Computed values

1. rhombohedral Ti₂InS (R3m): PBEsol average volume per atom 17.2 Å³ per atom
2. monoclinic Ag₄CuNiAl₂Te₈ (C2): PBEsol average volume per atom 28.1 Å³ per atom
3. trigonal Hf₂SnSe₆ (P3̄1m): r2SCAN+D3(BJ) average volume per atom 25.9 Å³ per atom
4. Sc6AlGaO2 (Fmmm): PBEsol average volume per atom 16.5 Å³ per atom
5. Au4Ag3 (Immm): EAM (force field) average volume per atom 16.8 Å³ per atom
6. trigonal Mn₂CoO₆ (P3̄1m): rVV10 (remark: doubtful) average volume per atom 10.4 Å³ per atom
7. monoclinic Fe₂SiGe (P2₁): MACE-MPA-0 (machine-learned potential) average volume per atom 11.7 Å³ per atom
8. tetragonal YPt₂Cu (I4/mmm): r2SCAN+SOC average volume per atom 16.9 Å³ per atom
9. monoclinic Sc₂Al₃Ge₂ (C2/m): HSE06 average volume per atom 17.7 Å³ per atom
10. Pu (Fddd): PBEsol average volume per atom 16.8 Å³ per atom [measured: Pu (P21/m): volume = 20.03 Å³/atom (diffraction)]
11. orthorhombic ZnTaNbN₄ (Imma): WC average volume per atom 11.8 Å³ per atom
12. trigonal Ru₂RhAl₃ (P3̄m1): PET-OMat-S (machine-learned potential) average volume per atom 13.5 Å³ per atom
13. trigonal Rb₂MgFeH₆ (P3̄m1): MACE-MPA-0+D3(BJ) (machine-learned potential) average volume per atom 13.9 Å³ per atom
14. monoclinic Ru₂Cu₃Al₅ (C2/m): PBEsol average volume per atom 13.9 Å³ per atom
15. Re3CdGe2 (P6/mmm): MACE-MPA-0 (machine-learned potential) average volume per atom 18.2 Å³ per atom
16. wurtzite ZnS (P6₃mc): r2SCAN average volume per atom 19.6 Å³ per atom [measured: volume = 19.81 Å³/atom (diffraction)]
17. orthorhombic PtGeS (Pca2₁): PBEsol average volume per atom 16.8 Å³ per atom
18. orthorhombic Ag₂Te₃ (Immm): r2SCAN+D3(BJ) average volume per atom 28.2 Å³ per atom
19. orthorhombic Sr₂PbGe₂ (Cmmm): r2SCAN average volume per atom 29.0 Å³ per atom
20. monoclinic Be₂Cu₄SnGeS₈ (C2): PBEsol+U average volume per atom 17.4 Å³ per atom
21. trigonal TiNbNi₂Zn₂ (P3̄m1): PBEsol average volume per atom 13.1 Å³ per atom
22. rhombohedral YBiO₃ (R3̄): r2SCAN average volume per atom 15.5 Å³ per atom
23. chalcopyrite CuInTe₂: HSE06 average volume per atom 30.6 Å³ per atom [measured: volume = 29.33 Å³/atom (diffraction)]
24. perovskite CdSnO₃: PBEsol average volume per atom 12.2 Å³ per atom
25. LuTi2Ir2 (Fmmm): r2SCAN average volume per atom 18.8 Å³ per atom
26. TlPbBr3 (Cmcm): PET-OMat-S (machine-learned potential) average volume per atom 36.8 Å³ per atom
27. tetragonal Ti₂ZnSn (I4/mmm): r2SCAN+D3(BJ) average volume per atom 16.7 Å³ per atom
28. MgTiN2 (Pnma): r2SCAN average volume per atom 11.4 Å³ per atom
29. orthorhombic Ba₄P₂O (Cmce): r2SCAN average volume per atom 31.9 Å³ per atom
30. tetragonal Nb₅Mo₄Fe (P4/mmm): SevenNet-0 (machine-learned potential) average volume per atom 16.5 Å³ per atom
31. HgAlGaTe2Se2 (P1): PET-OMAD-S (machine-learned potential) average volume per atom 28.5 Å³ per atom
32. monoclinic Ca₂LaYGa₄Si₃Ge (Cm): PBEsol average volume per atom 21.0 Å³ per atom